At the r²SCAN level, LaO5Pd2Y (Pm) shows a mean atomic volume of 13.3 Å^3/atom. At the vdW-DF-C09 level, AsAuCaSr (F-43m) shows a mean atomic volume of 24.8 Å^3/atom. At the r²SCAN level, B3N2P (I-4m2) (+1.5% biaxial strain in the (110) plane) shows an out-of-plane strain normal to (110) of -0.649 %. At the r2SCAN-L level, AuRhScZn (Pmmm) shows a DOS near EF (about ±0.2 eV) of 0.524 states/eV per atom and an average Fermi velocity of 4.562 10⁵ m/s. According to rVV10, HfS5SeSn2 (P3m1) has a c13 of 14.03 GPa, a c33 of 35.64 GPa, a c44 of 8.57 GPa and a ν (Hill average) of 0.261. According to GW (G₀W₀@PBEsol), Li3NbO4 (I4/mmm) has a computed lowest direct band-gap energy E_dir of 2.860 eV. At the TPSS level, TaRu3Si2 (P4/mmm) shows an E_f of -0.61 eV atom⁻¹. At the rVV10 level, Bi2SSn2Te4 (P-3m1) shows a G_VRH of 21.51 GPa, an E_Hill of 54.06 GPa, a c11 of 71.43 GPa, a c12 of 21.40 GPa and a c13 of 26.02 GPa. According to TM, HgInPS (R3m) (remark: doubtful: the gap is so narrow that the bands may be inverted) has a mh* (harmonic average over directions) of 0.129 m₀. At the AM05 level, CoW2 (I4/mcm) shows an E_f of -0.02 eV atom⁻¹. At the r²SCAN level, RhNiCuAl3 (P4mm) shows a theoretical density of 6.704 g/cm³, a nearest-neighbor distance averaged over all atoms of 2.527 Å, a unit cell dimension a of 2.941 Å, a lattice constant c of 8.765 Å and an average distance from the Rh site to its 14 nearest neighbors of 2.728 Å. At the MACE-MPA-0 (machine-learned potential) level, Pb2SnZnSe4 (Pm) shows a lowest optical phonon frequency at Γ (imaginary shown as negative) of 17.57 cm⁻¹. At the PBEsol level, NiAs-type MgO shows a mean atomic volume of 9.5 Å^3/atom. Experimentally, MgO (Fm-3m) has a volume of 9.28 Å³/atom (77 K, diffraction). According to LDA, AlCr (Pm-3m) (remark: not the ground state) has a mean atomic volume of 13.0 Å^3/atom. According to r²SCAN, Pb4S4SeZn (R3m) (remark: without LO-TO splitting) has a highest-frequency Γ mode without LO–TO splitting of 246 cm⁻¹. At the r²SCAN level, Sn5C4Ge (Cm) shows a mean atomic volume of 18.1 Å^3/atom. According to r²SCAN, ordered Sn0.5Ge1.5C (Cm) has a shortest Ge nearest-neighbour distance of 2.025 Å and a first-shell Ge bond distance (max.) of 2.068 Å. At the r²SCAN level, Cu2Mg2O5Zn (Imm2) (on the lattice of Mg2ZnCd2O5) shows a DOS near EF (about ±0.2 eV) of 0.373 states/eV per atom, an electron spin polarization in an energy window around EF of -99.84 % and a maximum site-projected spin moment of 0.630 Bohr magnetons. According to HISS+SOC, AlGa2N2P (Imm2) has a mean atomic volume of 13.5 Å^3/atom. According to HSE06, CuGaSe4Si (I-4) has a computed electronic band gap of 2.64 eV. At the PBEsol level, In5P4Sb (Imm2) (-3.6% biaxial strain in the (100) plane) shows a lowest optical phonon frequency at Γ (imaginary shown as negative) of 35.06 cm⁻¹. According to r²SCAN, AsBr2Cl4NaRb2 (I4/mmm) has an E_f of -1.59 eV atom⁻¹. According to AM05, CuInMgTi (P4mm) has a DOS near EF (about ±0.2 eV) of 0.789 states/eV per atom and an average Fermi velocity of 2.700 10⁵ m/s. According to SCAN, IrKS2 (R3m) (+1.5% uniaxial strain along [0001]) has a mean atomic volume of 20.1 Å^3/atom.